Computed values

Task: estimate the r2SCAN+D3(BJ) result for LiCuCl2 in R-3m (at 9 GPa).
Answer: electron effective mass 0.77 electron masses

Task: estimate the PBE+D3 result for La6ZnPbC2 in P4/mmm.
Answer: density of states within about 0.2 eV of the Fermi level 0.852 states/eV per atom

Q: What does PW91 give for a free-standing 2D crystal of ZrSnSe4?
A: The work function is 5.83 eV.

Task: estimate the PBE+D3(BJ) result for W3MoS7Se in P3m1 (+1% biaxial strain in the (0001) plane).
Answer: lowest optical phonon at the zone centre (negative if imaginary) 19.21 cm⁻¹

Q: What does HSE06@PBE give for ZrSnS2Se2 in P3m1?
A: The computed smallest direct gap is 1.553 eV.

Q: What does optB88-vdW give for WMoS2Se2 in P-6m2?
A: The lowest optical phonon at the zone centre (negative if imaginary) is 26.28 cm⁻¹.

Q: What does LAK give for Se in Pbam (at 1 GPa)?
A: The density of states within about 0.2 eV of the Fermi level is 0.432 states/eV per atom and the mean Fermi velocity is 9.222 10⁵ m/s.

Task: estimate the DFT-LDA result for SnC3O8 in C2/m (remark: doubtful).
Answer: computed smallest direct gap 0.876 eV

Task: estimate the SCAN result for h-boron nitride in P6_3/mmc (at 3 GPa).
Answer: computed smallest direct gap 3.772 eV
Experimentally, BN (hexagonal (layered), P63/mmc) has a smallest direct gap of 6.42 eV (film, 300 K, photocurrent excitation spectroscopy).

Task: estimate the DFT (PBE) result for MnS in Fm-3m (remark: not the ground state).
Answer: magnetic moment 2.12 μB per atom

Task: estimate the DFT (PBEsol) result for strontium disilicide (SrSi2) in P4_332.
Answer: lattice constant a 6.492 Å, density 3.490 g/cm³, mean distance to the nearest neighbour 2.662 Å and shortest distance from Sr to another atom 3.232 Å
Measurements on it find a = 6.54 Å (SrSi2 type) and a density of 3.35 g/cm³ (cubic).

Q: What does r2SCAN meta-GGA give for Sr2HfPbO6 in Fm-3m (at 3 GPa)?
A: The volume is 14.2 Å³ per atom.

Q: What does DFT (PBEsol) give for ScGaAl2N4 in Pm (+4.5% biaxial strain in the (010) plane, other dimensions held)?
A: The energy relative to the unstrained cell is 56.61 meV/atom and the mean in-plane stress, positive in tension is 15.98 GPa.

Q: What does PBE+D3(BJ)-ATM give for In2GaAlS6 in P-6m2?
A: The lowest optical phonon at the zone centre (negative if imaginary) is -117.8 cm⁻¹.

Task: estimate the r2SCAN meta-GGA result for Li2VSe2 in P-4m2 (P-4m2 order with 67% unlike pairs).
Answer: computed band gap 0.00 eV

Task: estimate the PBE0 result for tetragonal hafnia.
Answer: computed smallest direct gap 7.128 eV
Experimentally, HfO2 (phase not stated) has a smallest direct gap of 5.9 eV.

Q: What does WC give for lanthanum tantalate (LaTaO4) in P2/c (+1% uniaxial strain along [001])?
A: The computed smallest direct gap is 4.092 eV.

Q: What does DFT (PBE) give for BiAlO3 in R3m?
A: The formation energy is -2.08 eV per atom.

Task: estimate the DFT (PBE) result for AuAl in P2_1/m.
Answer: volume 17.7 Å³ per atom

Task: estimate the r2SCAN meta-GGA result for manganese monoxide (MnO) in I-4m2 (+1.5% biaxial strain in the (001) plane).
Answer: magnetic moment 0.00 μB per atom

Q: What does SevenNet-0 (machine-learned potential) give for WMn3Co4P4 in Pm (+2.25% biaxial strain in the (100) plane)?
A: The energy relative to the unstrained cell is 6.488 meV/atom and the mean in-plane stress, positive in tension is 3.961 GPa.

Q: What does DFT (PBEsol) give for WVS4 in P-6m2 (+3% shear strain between [0001] and [11-20])?
A: The magnetic moment is 0.07 μB per atom.

Task: estimate the MACE-MPA-0 (machine-learned potential) result for YZn2 in Fd-3m.
Answer: longitudinal speed of sound in a polycrystal 4.194 km/s, transverse speed of sound in a polycrystal 2.395 km/s and elastic Debye temperature 296.9 K

Task: estimate the DFT (PBE) result for In3Ga2AlN6 in Cm (+3.6% shear strain between [001] and [010]).
Answer: energy relative to the unstrained cell 3.735 meV/atom and shear stress 2.439 GPa